First-principles data

[GGA-PBE] Ge2HoNb2Ru4 [No. 123]: V/N = 17.3 Å3/atom
[r2SCAN+rVV10] Li2SeO4·H2O [No. 4]: V/N = 10.8 Å3/atom [lab value: volume = 11.30 Å³/atom (293 K, diffraction)]
[r²SCAN] AlHfPd [No. 194]: net magnetic moment μ = 0.00 μB per atom
[r²SCAN] Li7Ni2Rh5B4 [C2/m]: ρ = 5.65 g/cm3, decomposition energy (negative if stable) = 50 meV per atom, E_coh = 4.36 eV/atom, density of states at the Fermi level = 0.23 per eV per atom
[r²SCAN] AsMn2TeTl [No. 99]: V/N = 30.0 Å3/atom
[r2SCAN+U] BaFe2O6 [No. 162]: ρ = 4.73 g/cm3, decomposition energy (negative if stable) = 87 meV per atom
[GGA-PBE] Al2BaO4 [No. 82]: V/N = 16.3 Å3/atom [lab value: Al2BaO4 (P6322): volume = 14.82 Å³/atom (diffraction)]
[r²SCAN] NiPTa2 [No. 31]: enthalpy of formation = -0.73 eV/atom
[HSE] AuCl [No. 141]: V/N = 28.8 Å3/atom
[the learned potential PET-MAD, at its own relaxed structure and not DFT's] Be2AlC2 [P-3m1]: V0 (MLIP-relaxed structure) = 7.83 Å3/atom, E_f (MLIP energies, MLIP-relaxed geometries) = 0.046 eV/atom, MLIP energy above competing phases (MLIP-relaxed structures) = 288 meV per atom
[r²SCAN] Co2Se4Sn [No. 111]: V/N = 24.6 Å3/atom
[r²SCAN] InIrSm [No. 189]: enthalpy of formation = -0.79 eV/atom
[GGA-PBE] AlLa2O6Sc [No. 225]: V/N = 12.2 Å3/atom
[r2SCAN+rVV10] As2NaRu2 [No. 139]: ρ = 7.06 g/cm3, E_coh = 4.53 eV/atom, density of states at the Fermi level = 0.471 per eV per atom
[r²SCAN] Ge2KRu2 [No. 139]: net magnetic moment μ = 0.00 μB per atom
[r²SCAN] GaMoO3 [No. 2]: ρ = 6.77 g/cm3, decomposition energy (negative if stable) = 85 meV per atom, E_coh = 5.31 eV/atom
[GGA-PBE] Ta2OsRh [P4/mmm]: ρ = 16.86 g/cm3, E_coh = 7.94 eV/atom, density of states at the Fermi level = 0.95 per eV per atom
[r2SCAN+rVV10] AgK3Te5 [No. 38]: net magnetic moment μ = 0.00 μB per atom
[HSE] Cs2AuSb [Cmcm]: V/N = 43.1 Å3/atom
[a study of an altermagnet's splitting in HSE06 (with r2SCAN's k-mesh correction)] CsCu2F5 [No. 15] (remark: from a coarse k-mesh): average altermagnetic splitting ⟨ΔE⟩ from HSE06 = 0.070 eV
[r²SCAN] Na3SbO4 [P2/c]: V/N = 12.1 Å3/atom [lab value: volume = 12.21 Å³/atom (diffraction)]
[HSE] MoKrCl3 [P63/mmc]: net magnetic moment μ = 0.00 μB per atom
[r²SCAN] ordered K0.5Li0.5ZnP [No. 164]: ρ = 3.36 g/cm3, decomposition energy (negative if stable) = 43 meV per atom, E_coh = 2.61 eV/atom
[r²SCAN] Na3Nb5O10 [No. 38]: ρ = 5.20 g/cm3, E_coh = 6.09 eV/atom, density of states at the Fermi level = 0.22 per eV per atom